Computed values

Task: estimate the AM05 result for Ga4AlAsPSb3 in P1, triclinic (P1 chemical order, 80% hetero-pairs) (remark: doubtful: it includes the strain energy of another functional's geometry).
Answer: formation energy -0.19 eV per atom

Q: What does r2SCAN give for YTaB4 in Pmmm, orthorhombic (remark: doubtful: it includes the strain energy of another functional's geometry)?
A: The formation energy is -0.72 eV per atom.

Task: estimate the r2SCAN result for CsLiSO4 in P63, hexagonal (remark: doubtful: it includes the strain energy of another functional's geometry).
Answer: formation energy -2.10 eV per atom

Q: What does PBEsol give for Na4ZnPAs in R3m, rhombohedral?
A: The formation energy is -0.37 eV per atom.

Q: What does r2SCAN give for BaCaMn2O6 in P-6m2 (remark: doubtful: it includes the strain energy of another functional's geometry)?
A: The formation energy is -2.52 eV per atom.

Q: What does LAK give for LaAlSi in I41md, tetragonal (remark: doubtful: it includes the strain energy of another functional's geometry)?
A: The formation energy is -0.69 eV per atom.

Q: What does PET-OMat-S (machine-learned potential) give for VNiZn in Imm2, orthorhombic?
A: The formation energy is -0.06 eV per atom.

Q: What does PBEsol give for η-AuSn4 in Ccce, orthorhombic?
A: The formation energy is -0.14 eV per atom.
Experiment gives AuSn4 (η, PtSn4 type, Aea2) a formation enthalpy of -39.5 kJ/mol, or -0.0819 eV/atom.

Task: estimate the PET-OMat-S (machine-learned potential) result for CsRbSnBr6 in F-43m, cubic.
Answer: formation energy -1.38 eV per atom

Q: What does r2SCAN+rVV10 give for PdIn in R-3m, rhombohedral?
A: The formation energy is -0.44 eV per atom.
In experiments on PdIn (Pm-3m), the formation enthalpy is -122.8 kJ/mol (powder, 320 K, liquid-tin solution calorimetry).

Task: estimate the PET-OMAD-S (machine-learned potential) result for ordered HgS0.8Se0.2 in R3m, rhombohedral.
Answer: formation energy -0.19 eV per atom

Q: What does LDA give for SnSi4C5 in P3m1 (remark: doubtful: it includes the strain energy of another functional's geometry)?
A: The formation energy is 0.05 eV per atom.

Task: estimate the PBE result for Ga3PAs2 in P3m1, trigonal.
Answer: formation energy -0.36 eV per atom

Task: estimate the PET-OMat-S (machine-learned potential) result for InBP2 in R3m, rhombohedral.
Answer: formation energy 0.12 eV per atom

Task: estimate the LDA result for RuFe in Cmmm, orthorhombic.
Answer: formation energy 0.35 eV per atom

Task: estimate the PBE result for CuPdNiIn in F-43m, cubic.
Answer: formation energy -0.18 eV per atom

Task: estimate the LDA result for Sn5Ge11 in Pm (remark: doubtful: it includes the strain energy of another functional's geometry).
Answer: formation energy 0.09 eV per atom

Q: What does PBEsol give for Ta2MoTiSi4 in Pmm2?
A: The formation energy is -0.39 eV per atom.

Task: estimate the revTPSS result for HfSiC2 in P3m1 (remark: doubtful: it includes the strain energy of another functional's geometry).
Answer: formation energy -0.18 eV per atom

Task: estimate the PET-OMAD-S (machine-learned potential) result for ordered Sc0.6In0.4N in C2/m, monoclinic.
Answer: formation energy -1.15 eV per atom

Q: What does PET-OMat-S (machine-learned potential) give for Fe6PdSn4 in R-3m, rhombohedral?
A: The formation energy is 0.06 eV per atom.

Q: What does PET-OMat-S (machine-learned potential) give for Ga4NPAs2 in R3m, rhombohedral?
A: The formation energy is -0.18 eV per atom.

Task: estimate the PBEsol result for Ir2PtNiSi4 in Pm, monoclinic (remark: doubtful: it includes the strain energy of another functional's geometry).
Answer: formation energy -0.71 eV per atom

Task: estimate the SevenNet-l3i5 (machine-learned potential) result for Sr3AlNbO7 in I4mm, tetragonal.
Answer: formation energy -2.86 eV per atom